DFT results

Task: estimate the AM05 result for austenite (iron) (remark: not the ground state).
Answer: density of states at the Fermi level 1.581 states/eV per atom, mean Fermi velocity 3.852 10⁵ m/s and largest spin moment on one atom 0.000 μB
When it is measured, the ordered moment is 0.7 μB (γ, for Fe, neutron diffraction).

Task: estimate the DFT-PBEsol result for Na3Ag2 (space group P4/mmm).
Answer: density 3.915 g/cm³, mean distance to the nearest neighbour 3.080 Å, lattice constant a 3.722 Å, lattice constant c 17.43 Å and mean distance from the Na site to its first shell of neighbours 3.398 Å

Q: What does PBE+U give for CrVO3F2 (space group Cmcm)?
A: The volume is 15 Å³/atom.

Q: What does DFT (LDA) give for CoNiGe2 (space group Pmc2_1)?
A: The density of states within about 0.2 eV of the Fermi level is 0.337 states/eV per atom.

Q: What does DFT-PBE give for Ag3BrI2 (space group P-3m1) (remark: without LO-TO splitting)?
A: The top optical phonon is 107 cm-1.

Task: estimate the DFT (r2SCAN) result for Al6N5P (space group P3m1).
Answer: density of states within about 0.4 eV of the Fermi level 0.056 states/eV per atom

Task: estimate the PW91 result for ordered Si0.5Sn0.5 (space group P-3m1).
Answer: volume 28 Å³/atom

Task: estimate the DFT-PBEsol result for ordered CdHf0.5Ti0.5O3 (space group R3) (+2% biaxial strain parallel to (0001)).
Answer: computed band gap 2.2 eV

Task: estimate the PET-OMat-S (machine-learned potential) result for ordered SnGeSe1.5Te1.5 (space group Cm).
Answer: energy of formation -0.2 eV/atom

Q: What does hybrid DFT (HSE06) give for ordered AlAs0.5Sb0.5 (space group P-4m2)?
A: The computed band gap is 1.4 eV.

Q: What does DFT-PBE give for Ag5InSn2 (space group Pmm2) (+0.8% biaxial strain parallel to (010))?
A: The density of states within about 0.2 eV of the Fermi level is 0.302 states/eV per atom, the energy relative to the unstrained cell is 0.657 meV/atom and the mean in-plane stress, positive in tension is 0.659 GPa.

Q: What does PET-OMAD-S (machine-learned potential) give for KLaZr2O6 (space group P4/mmm) (at 10 gigapascals)?
A: The volume is 13 Å³/atom.

Task: estimate the DFT-PBEsol result for yttrium orthoaluminate (YAlO3) (space group R-3c) (lattice parameters set to LaAlO3 values).
Answer: mean distance to the nearest neighbour 1.999 Å and mean distance from the Y site to its 12 nearest neighbours 2.689 Å

Task: estimate the BLYP+D3 result for NaMg4LaAs4 (space group P2/m).
Answer: energy of formation -1.1 eV/atom

Q: What does PET-OMAD-S (machine-learned potential) give for GaAlNP (space group Pmm2) (+1.5% strain along the [100] axis, no transverse cell relaxation)?
A: The energy relative to the unstrained cell is 2.757 meV/atom and the uniaxial stress, positive in tension is 3.874 GPa.

Task: estimate the DFT (LDA) result for silicon pyrophosphate (SiP2O7) (space group P6_3/m).
Answer: volume 11 Å³/atom
When SiP2O7 (P21/c) is measured, the volume is 10.88 Å³/atom (diffraction).

Q: What does DFT (r2SCAN) give for ordered LiTa0.5Nb0.5O3 (space group P4/mmm) (remark: doubtful: it includes the strain energy of another functional's geometry)?
A: The energy of formation is -2.7 eV/atom.

Q: What does PET-OMat-S (machine-learned potential) give for CdRhGe3 (space group I4mm)?
A: The lowest optical phonon at the zone centre (negative if imaginary) is 59.31 cm⁻¹.

Task: estimate the DFT-PBE result for Rh2CdGe3 (space group Fmm2).
Answer: energy of formation -0.2 eV/atom

Task: estimate the PET-OMat-S+D3(BJ) (machine-learned potential) result for Ga2SeS (space group P-6m2) (-1.5% biaxial strain in the (0001) plane, other dimensions held).
Answer: energy relative to the unstrained cell 4.435 meV/atom and mean in-plane stress, positive in tension -2.129 GPa

Task: estimate the DFT-PBEsol result for ZnCl2 (space group Ibam).
Answer: mean electron mass 0.44 m_e

Q: What does PBE+D3(BJ) give for ordered NbS0.25Se1.75 (space group P3m1)?
A: The volume is 20 Å³/atom.

Task: estimate the DFT (LDA) result for hexagonal cadmium telluride.
Answer: volume 33 Å³/atom
In experiments on CdTe (F-43m), the volume is 34.01 Å³/atom (diffraction).

Q: What does MACE-MPA-0 (machine-learned potential) give for Fe2Co4PbSi (space group R-3m)?
A: The lowest optical phonon at the zone centre (negative if imaginary) is 107.9 cm⁻¹.

Task: estimate the DFT-PBEsol result for NbNO (space group I41md).
Answer: volume 13 Å³/atom
In experiments on NbNO (P21/c), the volume is 10.65 Å³/atom (diffraction).

Task: estimate the PBE+D3(BJ) result for indium antimonide-I.
Answer: bulk modulus 43 GPa
Experiment gives InSb (F-43m) a bulk modulus of 45.6 GPa (zincblende, ultrasonic).

Task: estimate the DFT-PBEsol result for Cd6S2Se3Te (space group P31m).
Answer: mean electron mass 0.07 m_e

Q: What does DFT (LDA) give for PbSnO2 (space group Pma2) (-1% biaxial strain parallel to (001))?
A: The volume is 17 Å³/atom.

Q: What does revPBE+D3(BJ) give for In2AlN3 (space group P-3m1) (at 4 gigapascals)?
A: The volume is 11 Å³/atom.

Task: estimate the GFN1-xTB (tight binding) result for SiC (space group P63mc) (+1% biaxial strain in the (0001) plane).
Answer: hole mass (harmonic mean over directions) 0.742 m_e
In the lab, unstrained SiC (4H, P63mc) shows a hole mass of 1 m_e (density-of-states).

Q: What does MACE-MPA-0 (machine-learned potential) give for ordered Hg0.5Zn0.5S0.5Se0.5 (space group P3m1)?
A: The volume is 25 Å³/atom.

Task: estimate the SevenNet-0 (machine-learned potential) result for Ir2RhNiAl4 (space group P4mm).
Answer: lowest optical phonon at the zone centre (negative if imaginary) 55.31 cm⁻¹